YInO₂ [No. 194] by PBE → cell volume per atom 16.9 Å³ per atom
CsAgF₂ [No. 129] by r²SCAN+rVV10 → cell volume per atom 20.6 Å³ per atom
Cs₃CuO₃ [No. 189] by r2SCAN → cell volume per atom 24.8 Å³ per atom
MnMo₂O₇ [No. 148] by r²SCAN+U → cell volume per atom 19.6 Å³ per atom
Na₂CuV₂F₁₄ [No. 5] by HSE06+D3 → cell volume per atom 13.3 Å³ per atom
Ca₂CO₄ [No. 70] by r²SCAN+rVV10 → cell volume per atom 11.4 Å³ per atom [observed: Ca2CO4 (Pnma): volume = 9.22 Å³/atom (diffraction)]
UTiO₄ [No. 13] by r2SCAN → cell volume per atom 12.1 Å³ per atom
Cs3NiO2(O2)2 [P-1] by r²SCAN+U → cell volume per atom 22.7 Å³ per atom
CoScTe [No. 62] by r2SCAN → cell volume per atom 17.6 Å³ per atom
KCu₄Ga₂ [No. 166] by r²SCAN+rVV10 → cell volume per atom 18.0 Å³ per atom
Cs2NiO3 [Cmcm] by r²SCAN+U → cell volume per atom 22.2 Å³ per atom
Cd2HfSnO6 [R3] by r²SCANh → cell volume per atom 13.0 Å³ per atom